Calculations on AgTeS2 (Pmn2_1, #31) (external pressure of 4 GPa) with PBEsol yield a volume of 20.9 Å³ per atom.
Calculations on C14H14Cl2ZnN2O (P-1, #2) with r2SCAN+D3(BJ) yield a volume of 10.6 Å³ per atom. Experimentally, it has a volume of 11.29 Å³/atom (293 K, diffraction).
Calculations on SeO2 (selenium(IV) oxide) (Pmc2_1, #26) ((010) biaxial strain, ε = +2%) with r2SCAN+D3(BJ) yield a volume of 14.4 Å³ per atom. Measurements on unstrained SeO2 (P42/mbc) find a volume of 14.58 Å³/atom (139 K, diffraction).
With r2SCAN, we obtain for MnFe6 (C2/m) (+1% uniaxial strain along [010]) (remark: not the ground state; doubtful: it relaxed to a cell whose proportions differ from the given one's by over 8%) a volume of 12.5 Å³ per atom.
With PBEsol, we obtain for Mn2B (dimanganese boride) (I4/mcm, #140) a volume of 8.5 Å³ per atom. Measurements on Mn2B (I4/mcm) find a volume of 9.29 Å³/atom (diffraction).
Calculations on La2NiO4 (I4/mmm) (+4.5% uniaxial strain along [001]) with SevenNet-l3i5 (machine-learned potential) (remark: not the ground state) yield a volume of 13.9 Å³ per atom. Experiment gives unstrained La2NiO4 (I4/mmm) a volume of 13.52 Å³/atom (diffraction).
With MACE-MPA-0 (machine-learned potential), we obtain for MnFe3Si4 (R3) a volume of 11.0 Å³ per atom.
Calculations on B19 TiPt (Pmma) (+1% biaxial strain in the (100) plane) with MEAM (force field) yield a volume of 16.0 Å³ per atom. In experiments on unstrained TiPt (Pm-3m), the volume is 16.26 Å³/atom (diffraction).
Calculations on In3Ga4P5As2 (R3m, #160) with PBEsol yield a volume of 23.1 Å³ per atom.
With PBEsol, we obtain for GaIr4Mn3 (Pmmm, #47) ((001) biaxial strain, ε = -1.6%) (remark: doubtful) a volume of 13.0 Å³ per atom.
Calculations on AlAgSiTe4 (I-4, #82) (+0.8% [001] uniaxial strain) with B1WC yield a volume of 29.5 Å³ per atom.
Calculations on Ni6PdPt2Fe3 (Pmm2, #25) (external pressure of 5 GPa) with SevenNet-0 (machine-learned potential) yield a volume of 11.9 Å³ per atom.